beta-tridymite SiO2, (10-10)-plane biaxial strain: -1.6% by DFT-r2SCAN → average volume per atom 17 Å3/atom; vs measured: unstrained SiO2 (P63/mmc): volume = 15.23 Å³/atom (diffraction)
zinc-blende SiC, (001)-plane biaxial strain: +3% by DFT-PBEsol → average volume per atom 11 Å3/atom; vs measured: unstrained SiC (F-43m): volume = 10.35 Å³/atom (diffraction)
orthorhombic PbCsBr3, +2% strain applied along the [100] axis by MACE-MPA-0+D3(BJ) (machine-learned potential) → average volume per atom 38 Å3/atom; vs measured: unstrained PbCsBr3 (Pnma): volume = 39.66 Å³/atom (293 K, diffraction)
In3Sb2As (No. 21) by DFT-PBE → average volume per atom 34 Å3/atom
TaSbO5 (I4mm) by DFT-PBE → average volume per atom 19 Å3/atom
Mg2CdZnO4 (C2/m), -2% biaxial strain in the (100) plane by DFT-PBEsol → average volume per atom 10 Å3/atom
GeSi2O6 (C222), +1% uniaxial strain along [001] by DFT-PBEsol → average volume per atom 15 Å3/atom
AlRuAuIr (No. 47), P = 9 GPa by DFT-PBEsol → average volume per atom 14 Å3/atom